DFT results

r²SCAN gives a rhombohedral KHf3N4(0001) slab (space group R3m, rhombohedral) a γ_surf of 0.40 J m-2.

r²SCAN predicts that triclinic Li7AlNb2O10 (space group P-1, triclinic) has a self-trapping energy EST for electrons of 1.03 eV, a separation between the self-trapped electron level and the bottom of the conduction band of 2.33 eV and a depth of the small electron polaron state localised on niobium of 2.33 eV.

r²SCAN gives γ-Pd2Zn11 a modulus of rigidity of 55 GPa and an elastic modulus of 143 GPa.

r²SCAN predicts that orthorhombic SnAs2 (space group Pnnm, orthorhombic) (remark: with most of the surface rearranged) has a surface energy weighted by Wulff facet area fractions of 0.30 J m-2, a Wulff area fraction of the main facet family of 27 %, a flatness of the equilibrium crystal habit of 1.1, an elongation of the equilibrium crystal habit of 1.1, a Wadell sphericity of the Wulff polyhedron of 0.93 and a formation energy ΔEf for a 5 nm crystallite of 0.068 eV atom⁻¹.

When Pd3B (Pnma) is measured, the density is 10.925 g/cm³ (X-ray). r²SCAN gives monoclinic Pd3B (space group C2/m, monoclinic) a crystal density of 10.31 g cm⁻³, an E_hull (compound itself excluded from the hull) of 20 meV per atom, an atomization energy per atom of 4.87 eV atom⁻¹ and a DOS(EF) of 0.33 per eV per atom.

r²SCAN predicts that the (010) surface of TlAgMg23Cd7O32 (space group Cm) has a γ_surf of 1.29 J m-2.

rev-vdW-DF2 gives orthorhombic SrNdGaO4 (space group Pna2_1, orthorhombic) a crystal density of 6.53 g cm⁻³ and an E_hull (compound itself excluded from the hull) of 20 meV per atom.

r²SCAN predicts that a CoSn-type PtTl(10-13) slab has a γ_surf of 0.70 J m-2.

HSE06 with spin-orbit coupling gives Y4BiS2 (space group Cmcm) an Eg(HSE06) − Eg(HSE06+SOC) of 0.00 eV.

r²SCAN+U predicts that a tetragonal Mg2VO4(110) slab (space group I4_1/amd, tetragonal) has a ΔE_H* (anion site) of 0.08 eV.

r²SCAN gives tetragonal SrMg2Al2N4 (space group P4/m, tetragonal) a crystal density of 3.69 g cm⁻³, an E_hull (compound itself excluded from the hull) of -40 meV per atom and an atomization energy per atom of 4.78 eV atom⁻¹.

r²SCAN predicts that orthorhombic BaLu2S4 (space group Pnma, orthorhombic) has a ΔEf of -2.43 eV atom⁻¹.

r²SCAN gives a tetragonal ZnAl2SiN4(111) slab (space group I-42m, tetragonal) (remark: may be polar) a γ_surf of 3.20 J m-2.

r²SCAN+D4 predicts that monoclinic AlRhTe4 (space group P2/m, monoclinic) has a net magnetic moment μ of 0.00 μB/atom.

r²SCAN predicts that orthorhombic TlZnInF6 (space group Pnma, orthorhombic) has a mean atomic volume of 16.1 Å³/atom.

r²SCAN gives an orthorhombic LiSr2TaO5(101) slab (space group Imma, orthorhombic) a VBM depth below vacuum of 3.12 eV.

r²SCAN+rVV10 predicts that the (211) surface of Mg15ZnO16 (space group Im-3m) has a γ_surf of 3.08 J m-2.

GW (G0W0 from HSE06) gives rhombohedral AuGaO2 (space group R-3m, rhombohedral) (start: HSE06) a calculated electronic band gap of 1.45 eV.

Measurements on MgSiO3 (enstatite, Pbca) find a formation enthalpy of -3.2109 eV/atom (298 K). PBE0 predicts that triclinic MgSiO3 (magnesium metasilicate) (space group P-1, triclinic) has a ΔEf of -2.91 eV atom⁻¹.

r²SCAN+U+rVV10 predicts that monoclinic Rb2Cu3O4 (space group C2/m, monoclinic) has a ΔEf of -1.02 eV atom⁻¹.

r²SCAN gives hexagonal AcAs (space group P6_3/mmc, hexagonal) a calculated electronic band gap of 0.43 eV.

r²SCAN predicts that monoclinic Sc7Ni3Zn2 (space group C2/m, monoclinic) has a crystal density of 4.81 g cm⁻³, an E_hull (compound itself excluded from the hull) of 61 meV per atom, an atomization energy per atom of 4.08 eV atom⁻¹ and a DOS(EF) of 0.66 per eV per atom.

Experiment gives CuReO4 (I41cd) a bulk modulus of 26 GPa (295 K, synchrotron X-ray diffraction in a diamond anvil cell with helium). r²SCAN gives CuReO4 (space group I-4) a bulk modulus K of 2 GPa.

r²SCAN+rVV10 gives tetragonal LaCuBi2 (space group P4/nmm, tetragonal) a bulk modulus K of 65 GPa.